Calculated properties

Formula, Space group, System, experimental value, Functional, Remark, Result
GaN, -, "ε_[1-100] = -2.4%, uniaxial", -, GFN1-xTB (tight binding), -, energy difference ΔE with respect to the unstrained lattice 3.457 meV/atom; stress along the uniaxial loading direction (positive for tension) -3.547 GPa
tetragonal VSiSb, P4/nmm, -, -, PET-MAD-S 1.6 (machine-learned potential), -, bulk modulus B 138 GPa
MnVSe4, P2/m, -, -, r²SCAN+rVV10, -, density of states within about 0.4 eV of the Fermi energy 0.389 states/eV per atom; spin polarisation of the electronic states near the Fermi level 68.35 %; highest phonon frequency at q = 0 for the cell used in the calculation 287.1 cm⁻¹; maximum spin magnetic moment on a single atom 3.379 Bohr magnetons; formation energy referenced to the P-3m1 phases of MnSe2 and VSe2 2.386 meV/atom
cubic NbCoSi, F-43m, "under uniaxial strain of +4.5% in the [111] direction, other dimensions fixed", -, PBEsol, doubtful, ⟨ε_∞⟩ 23.15; n_∞ (orientational average) 4.811
Ag2CdGeSe4, I-4, -, -, vdW-DF3-opt1, -, volume per atom 25.9 Å³ per atom
BaSi6N8O, Imm2, at 6 GPa, -, PBEsol, -, static ε_r 13.3
cubic ErMnIr4, F-43m, in the unit cell of ErMnCo4, -, PBEsol+DMFT, -, maximum dynamically screened moment of a d shell in the paramagnetic state 3.736 Bohr magnetons; maximum instantaneous local moment of a d shell 3.860 Bohr magnetons
Sr2CdSn3, Cm, -, -, BEEF-vdW, -, volume per atom 31.8 Å³ per atom
tetragonal LaHf2Ga2, I4/mmm, -, -, LDA, -, density of states within about 0.2 eV of the Fermi energy 1.197 states/eV per atom
tetragonal MnAlSn, I4mm, -, -, r²SCAN, -, bulk modulus B 140 GPa
orthorhombic BeHg2ZnTe4, Pmm2, -, -, r²SCAN+rVV10+SOC, -, volume per atom 29.5 Å³ per atom
cubic NiGe2, Fm-3m, -, -, AM05, doubtful, density of states within about 0.4 eV of the Fermi energy 0.336 states/eV per atom
B19 WIr, Pmma, +0.8% biaxial strain in the (001) plane, unstrained WIr (Pmma): volume = 14.78 Å³/atom (diffraction), HSE06, -, volume per atom 14.9 Å³ per atom
tetragonal ordered AlP0.6Sb0.4, I-4m2, -, -, PBEsol, -, "theoretical direct gap E_g,dir 0.657 eV"
orthorhombic Sr2Au2ZnSi5, Amm2, "ε_[100] = -1%, uniaxial", -, MACE-MPA-0 (machine-learned potential), -, energy difference ΔE with respect to the unstrained lattice 0.348 meV/atom; stress along the uniaxial loading direction (positive for tension) -0.554 GPa
SrLaIr, P3m1, -, -, r²SCAN, without LO-TO splitting, highest Γ-point phonon frequency 140 cm⁻¹
CaLaPd2As2, P-3m1, -, -, PET-OMat-S (machine-learned potential), -, lowest optical phonon frequency at Γ (imaginary shown as negative) 64.37 cm⁻¹
trigonal Ca2PH, P-3m1, -, -, r²SCAN, -, electron band mass 0.74 mₑ
orthorhombic InAlB2Sb2P2, Pmm2, -, -, r²SCAN+SOC, -, volume per atom 20.0 Å³ per atom
tetragonal Cs2AuBr, P4/mmm, -, -, r²SCAN, -, volume per atom 40.0 Å³ per atom
monoclinic Zr2SnS6, C2/m, -, -, DD-r²SCANH, -, theoretical bandgap energy 1.72 eV
cubic MgCu3B, Pm-3m, -, -, MACE-MPA-0 (machine-learned potential), -, Voigt–Reuss–Hill shear modulus 35.86 GPa; isotropic Young's modulus in the Voigt–Reuss–Hill (VRH) scheme 96.01 GPa; elastic tensor component C11 223.2 GPa; elastic tensor component C12 37.09 GPa; elastic tensor component C44 16.50 GPa; ν (Hill average) 0.339
trigonal HfTiSnO6, P312, at 1.5 GPa, -, HSE06, -, "theoretical direct gap E_g,dir 4.154 eV"
tetragonal La2Mn2O3Te2, I4/mmm, -1.6% (100) biaxial strain, -, MACE-MPA-0 (machine-learned potential), without LO-TO splitting, highest Γ-point phonon frequency 491 cm⁻¹